DFT results

| Crystal | Space group | Functional | Result | experiment |
|---|---|---|---|---|
| F4 Fe1 | P1, triclinic | r2SCAN+U | mass density 3.50 g/cm³; energy above the convex hull of competing phases 71 meV per atom | - |
| As1 K1 O3 | R-3, rhombohedral | r2SCAN | magnetic moment per atom 0.00 μ_B/atom | - |
| VO(OH) | Cmc21 | r2SCAN+rVV10 | magnetic moment per atom 0.00 μ_B/atom | - |
| NiV2S4 | C2/m | r2SCAN | maximum local moment m_max 1.57 Bohr magnetons; net magnetization 0.21 T; unsigned degree of spin polarisation at EF 100 %; energetic preference for ferromagnetism over the lowest-lying alternative ordering -61 meV per magnetic atom | - |
| Cr1 Li1 Te3 V1 | R-3, rhombohedral | r2SCAN+rVV10 | formation energy from the elements -0.70 eV/atom | - |
| Al1 Cl1 O1 | Pmmn, orthorhombic | r2SCAN | formation energy from the elements -2.63 eV/atom | formation enthalpy -794.8 kJ/mol (powder, 298 K, solution calorimetry) |
| Li2 O6 Te1 Ti1 | R3, rhombohedral | HSE06 | calculated band gap 4.07 eV | Li2 O6 Te1 Ti1 (Pnn2): band gap 3.67 eV |
| Au1 Se3 Tl1 | C2/c, monoclinic | vdW-DF3-opt2 | V/N 26.9 Å3/atom | - |